Calculated properties

Measurements on undoped CuAlTe2 (I-42d) find a band gap of 2.06 eV. We ran DFT-PBEsol on Ag substituting for Al in CuAlTe2 (space group I-42d) (10% Ag) and found that its calculated maximum gap around the Fermi energy is 1.062 eV and its calculated occupied-unoccupied gap is 0.000 eV.

When TlSn₂Br₅ (space group No. 69) is calculated with DFT (LDA), the calculated maximum gap around the Fermi energy is 2.153 eV and the calculated occupied-unoccupied gap is 2.153 eV.

When a neutral Ba vacancy in Ba2PbB6O12 (space group R-3) (42-atom cell) is calculated with DFT-r2SCAN (remark: doubtful), the calculated maximum gap around the Fermi energy is 2.642 eV.

We ran DFT (LDA) on MgPbSSe (space group No. 10) and found that its calculated maximum gap around the Fermi energy is 0.627 eV and its calculated occupied-unoccupied gap is 0.627 eV.

When H_O (next to 4 Al) in magnesium aluminium oxide (MgAl₂O₄) (space group No. 63) (1/40 substitution) is calculated with DFT-HSE06, the calculated maximum gap around the Fermi energy is 4.957 eV, the calculated occupied-unoccupied gap is 2.060 eV, the M_tot per cell is 1 Bohr magnetons and the largest atomic spin magnetic moment is 0.103 Bohr magnetons.

We ran PBEsol0 on Bi_Zn (site 4 of 4) in Mg₄Zn₄S₇Se (space group No. 156) (1/12 substitution) (remark: doubtful) and found that its calculated maximum gap around the Fermi energy is 1.873 eV.

We ran DFT-HSE06 on LiC₂H₃O₅ (space group No. 1) and found that its calculated maximum gap around the Fermi energy is 5.143 eV and its calculated occupied-unoccupied gap is 5.143 eV.

We ran DFT-HSE06 on S_O (next to 1 Ge) in Bi₂Ge₃O₉ (space group No. 176) (1/18 substitution) and found that its calculated maximum gap around the Fermi energy is 4.314 eV and its calculated occupied-unoccupied gap is 4.314 eV.